Computed values

DFT-PBE run on MoZrP (P-62m), (10-10) face, 11.9 Å film finished: work function = 3.29 eV
DFT-PBE run on Mn2ZnAl (P4/mmm), (110) surface, 5.7 Å film finished: work function = 4.05 eV
DFT-PBEsol run on rock-salt MnO (Fm-3m), (001) surface, 13.3 Å film (remark: not the ground state) finished: work function = 3.22 eV
DFT-r2SCAN run on C49-TiSi2, (100) face, 7.0 Å film finished: work function = 4.35 eV [lab value: TiSi2 (Fddd): work function = 4 eV (approximate mid-value of reported values)]
PBE+D3(BJ) run on InPN2 (P3m1), 2D form, 2 layers (remark: doubtful) finished: work function = 4.81 eV
DFT-PBEsol run on CsCl-type AlIr, (110) face, 10.6 Å film finished: work function = 5.08 eV
DFT-PBE run on Sb4Se3Te3, Bi substituting for Te (site 2 of 3) in a sheet, 8.33% Bi (remark: doubtful) finished: work function = 4.86 eV
DFT-PBEsol run on Ba-122 (Fe2BaAs2), (101) face, 7.6 Å film (remark: doubtful) finished: work function = 3.21 eV [lab value: Fe2BaAs2 (122-type iron arsenide, I4/mmm): work function = 1.8 eV ((001) face, photoemission spectroscopy)]
DFT-PBE run on Ni, (001) face, 5.2 Å film finished: work function = 4.77 eV [lab value: work function = 5.22 eV ((001) face)]
DFT (LDA) run on GaTe, Si(Ga) center (site 2 of 3) in a sheet, 5.56% Si finished: work function = 3.69 eV
DFT (LDA) run on MnFeNi (P3m1), (11-20) surface, 6.1 Å film (remark: doubtful: a missing or small moment may come from starting with too little spin, or none) finished: work function = 4.77 eV
DFT-PBE run on Ru2NbTi (Fm-3m), (110) face, 4.4 Å film finished: work function = 4.27 eV